Simulation summary

Q: What does PET-OMAD-S (machine-learned potential) give for Ti6InAlC2 (space group P4/mmm)?
A: The compression modulus is 146 GPa.

Q: What does DFT (PBEsol) give for Ti3O (space group P312) (-2% biaxial strain in the (0001) plane)?
A: The computed electronic band gap is 0.00 eV.

Q: What does WC give for ZrTa2HfN4 (space group Cmmm, #65) (at 3 GPa)?
A: The density of states N(E) averaged over approximately EF ± 0.2 eV is 0.369 states/eV per atom.

Q: What does r2SCAN meta-GGA give for ordered HgS0.5Te0.5 (space group P3m1, #156)?
A: The VRH shear modulus G is 12.99 GPa, the Young's modulus E in the Hill approximation is 35.56 GPa, the elastic constant C11 is 62.28 GPa, the elastic constant C12 is 37.68 GPa, the elastic constant C13 is 32.71 GPa and the elastic constant C33 is 76.76 GPa.

Task: estimate the SevenNet-l3i5 (machine-learned potential) result for FePt5 (space group P-3m1, #164) (remark: without LO-TO splitting).
Answer: ω_max(Γ) 248 cm^-1

Q: What does PBE+D3(BJ) give for FeNbSe4 (space group Cm, #8) (+1% biaxial strain in the (100) plane)?
A: The d_max from Fe to its first coordination shell is 2.436 Å and the strain along the (100) plane normal is -0.730 %.

Task: estimate the r2SCAN+D3(BJ) result for K2SeBr6 (space group Fm-3m, #225) (remark: doubtful).
Answer: directionally averaged hole effective mass (harmonic mean) 0.894 m₀

Task: estimate the SevenNet-0+D3(BJ) (machine-learned potential) result for a freestanding sheet of GaTe (-1% biaxial strain in its plane).
Answer: strain energy 1.535 meV per atom and mean in-plane 2D stress (positive = tensile) -0.687 N/m

Q: What does PBE+D3(BJ) give for NbSeTe (space group P-3m1) (remark: doubtful)?
A: The density of states N(E) averaged over approximately EF ± 0.4 eV is 0.770 states/eV per atom.

Task: estimate the PBE+D3 result for zinc-blende GaSb (space group F-43m, #216) (-1.6% uniaxial strain along [001]) (remark: without LO-TO splitting).
Answer: ω_max(Γ) 217 cm^-1
In the lab, GaSb (F-43m) shows a highest zone-centre phonon of 226 cm⁻¹ (by Raman scattering, on a bulk sample).

Task: estimate the DFT (PBEsol) result for Mn3Ni3Sn2 (space group Amm2, #38) (+1.2% biaxial strain in the (001) plane).
Answer: magnetic moment 0.93 μB per atom
In the lab, unstrained Ni1.5Mn1.5Sn (alloy, Fm-3m) shows a saturation moment per atom of 1 μB (3 K, SQUID M(H) extrapolated from 7 T to zero field).

Q: What does B3LYP give for ordered Ga0.5Al0.5N (space group P3m1, #156) (+1.5% biaxial strain in the (0001) plane)?
A: The computed electronic band gap is 4.41 eV.